Computed values

Q: What does DFT (LDA) give for ordered SnS0.4Se0.6 (space group R-3m)?
A: The formation enthalpy is -0.56 eV per atom.

Task: estimate the DFT (r2SCAN) result for Ba2TiSnO6 (space group P4/mmm) (remark: doubtful: it includes the strain energy of another functional's geometry).
Answer: formation enthalpy -2.95 eV per atom

Task: estimate the DFT (PBE) result for NaH2As3O9 (space group P-1) (remark: doubtful: it includes the strain energy of another functional's geometry).
Answer: formation enthalpy -1.17 eV per atom

Task: estimate the DFT (LDA) result for AgCuSn2 (space group P4mm).
Answer: formation enthalpy 0.13 eV per atom

Q: What does DFT (PBEsol) give for AgCuAu (space group I4mm)?
A: The formation enthalpy is -0.01 eV per atom.

Q: What does vdW-DF give for SnAl2 (space group Pnnm) (remark: doubtful: it relaxed to a cell whose proportions differ from the given one's by over 8%)?
A: The formation enthalpy is 0.24 eV per atom.

Q: What does DFT (LDA) give for geikielite (MgTiO3) (remark: doubtful: it includes the strain energy of another functional's geometry)?
A: The formation enthalpy is -3.23 eV per atom.
In experiments on MgTiO3 (R-3), the formation enthalpy is -1570 kJ/mol (298 K, Kubaschewski's thermochemical tables).

Task: estimate the revPBE result for CaLaRu2O6 (space group Fm-3m).
Answer: formation enthalpy -1.69 eV per atom

Task: estimate the DFT (LDA) result for CoNi2Ge6 (space group P-3m1) (remark: doubtful: it includes the strain energy of another functional's geometry).
Answer: formation enthalpy -0.18 eV per atom

Task: estimate the DFT (PBE) result for WAl3N2 (space group Imm2).
Answer: formation enthalpy -0.14 eV per atom

Task: estimate the rSCAN result for Fe3Co3Pt2 (space group Pmmm) (remark: doubtful: it includes the strain energy of another functional's geometry).
Answer: formation enthalpy -0.17 eV per atom

Task: estimate the PBE+D3(BJ) result for Ta2Ti2S5Se3 (space group Pm).
Answer: formation enthalpy -1.08 eV per atom

Q: What does PET-OMAD-S (machine-learned potential) give for In2GaP3 (space group P3m1)?
A: The formation enthalpy is -0.24 eV per atom.

Task: estimate the DFT (PBEsol) result for AlMoCo4 (space group F-43m).
Answer: formation enthalpy -0.09 eV per atom

Q: What does revTPSS give for HfZrTi2S8 (space group Cmm2) (remark: doubtful: it includes the strain energy of another functional's geometry)?
A: The formation enthalpy is -1.32 eV per atom.

Q: What does DFT (PBEsol) give for Mg3PSb (space group P3m1)?
A: The formation enthalpy is -0.47 eV per atom.

Q: What does DFT (r2SCAN) give for TiW3 (space group Ama2)?
A: The formation enthalpy is 0.07 eV per atom.

Q: What does MACE-MPA-0 (machine-learned potential) give for ScSbSeTe2 (space group Imm2)?
A: The formation enthalpy is -0.47 eV per atom.

Q: What does DFT (PBEsol) give for Fe2RuCd (space group Fm-3m)?
A: The formation enthalpy is 0.42 eV per atom.

Q: What does WC give for Ag2MnSn (space group Fm-3m) (remark: doubtful: it includes the strain energy of another functional's geometry)?
A: The formation enthalpy is 0.16 eV per atom.

Task: estimate the MACE-MPA-0+D3(BJ) (machine-learned potential) result for NaBaTiNbO6 (space group F-43m).
Answer: formation enthalpy -2.95 eV per atom

Q: What does rSCAN give for Sn4S5Se2Te (space group Cm) (remark: doubtful: it includes the strain energy of another functional's geometry)?
A: The formation enthalpy is -0.40 eV per atom.

Q: What does RPBE give for BaSrHf2O6 (space group P4/mmm) (remark: doubtful: it includes the strain energy of another functional's geometry)?
A: The formation enthalpy is -3.17 eV per atom.

Q: What does DFT (PBE) give for Na8VBi4 (space group Fd-3m)?
A: The formation enthalpy is -0.27 eV per atom.